First-principles data

TaLaCa$_2$O$_6$(10$\bar{1}$) surface [Pc] by DFT (r2SCAN) -> surface energy 1.22 J/m²
SrMg6Ga2 [C2/m], interstitial H by DFT (r2SCAN) -> binding energy of one added H atom 0.27 eV, volume that one added H atom takes up 3.2 Å³, change of the cell's net moment with one H atom added 0.00 μB
Ti3Cu2O [P4132], (211) surface by DFT (PBEsol) -> surface energy 2.18 J/m²
ordered ZnTe$_{0.875}$Se$_{0.125}$ [F$\bar{4}$3m] by hybrid DFT (HSE06) -> theoretical band gap 1.87 eV
Y$_{10}$C$_3$Bi$_4$ [I4/mmm] by DFT (r2SCAN) -> net moment 0.00 μB per atom
Ti$_5$GeN$_4$ [P6$_3$/mmc], neutral Ge-site vacancy ($\mathrm{V_{Ge}}$), germanium-rich environment by DFT (r2SCAN) -> defect formation energy 1.18 eV
NbIrGe [Pnma], interstitial He by DFT (r2SCAN) -> change of the cell's net moment with one He atom added 0.00 μB
beta-As2Te3 [R-3m], interstitial Cd by a hydrogen-like model (on r2SCAN+rVV10's band mass) (remark: a hydrogen-like estimate) -> defect's donor level, below the conduction-band bottom 0.00 eV, defect's deepest level, from the nearer band edge 0.00 eV
RbNiAsO4 [R-3] by r2SCAN+U -> volume 15.4 Å³ per atom
LaPd2Au4 [I4/mmm] by DFT (r2SCAN) -> density 14.11 g/cm³, energy above competing phases 33 meV/atom, cohesive energy 4.23 eV/atom, states at Fermi level 0.35 per eV per atom
OsCd3In8Sn4As16 [I-4m2] by r2SCAN+rVV10 -> bulk modulus 59 GPa
Er2MoO6 [C2/c] by hybrid DFT (HSE06) (remark: 4f levels left out) -> theoretical band gap 3.53 eV
Li2CaSn4 [I4/mmm] by DFT (r2SCAN) -> volume 24.5 Å³ per atom
orthorhombic RuScSi by DFT (r2SCAN) -> net moment 0.00 μB per atom
Zn$_3$Pd$_2$Sr [P6/mmm] by DFT (r2SCAN) -> energy of formation -0.56 eV per atom
SiO2 [Ibam] by DFT (r2SCAN) -> volume 12.9 Å³ per atom [lab value: SiO2 (P3121): volume 12.58 Å³/atom (diffraction)]
EuMoO4 [I41/a] by r2SCAN+U -> energy of formation -2.68 eV per atom
YLa$_3$O$_6$ [R$\bar{3}$] by hybrid DFT (HSE06) -> electronic permittivity 3.70, lowest optical vibration at Γ 77 cm⁻¹, highest vibration at Γ, with the longitudinal shift 573 cm⁻¹
V$_2$MnK$_3$O$_8$(001) surface [C2/m], on: anion, u: Mn 1 by r2SCAN+U with 1 eV on Mn -> adsorption energy of H on an anion -0.77 eV
copper germanium sulphide (Cu$_2$GeS$_3$) [Imm2], (010) face by BEEF-vdW, on RPBE's structures -> adsorption energy of H by BEEF-vdW 0.18 eV
ZrLi$_2$S$_3$ [C2/m] by r2SCAN+rVV10 -> density-of-states mass of the electrons 0.69 mₑ, density-of-states mass of the holes 2.97 mₑ, electrons' least distance to the next band, among the states near their edge 0.55 eV, electron mass in the lightest direction 0.43 mₑ, electron mass in the heaviest direction 1.53 mₑ, distance from the electrons' edge to the other spin's 0.00 eV
Sn$_2$Ti$_5$C$_3$ [R$\bar{3}$m] by r2SCAN+rVV10 -> bulk modulus 165 GPa
Bi$_2$Ba$_2$O$_5$ [P2$_1$/c] by HSE06 with spin-orbit coupling -> theoretical band gap 2.70 eV
CaZn11 [I41/amd], (210) surface by RPBE -> adsorption energy of whole CO2 in RPBE -0.16 eV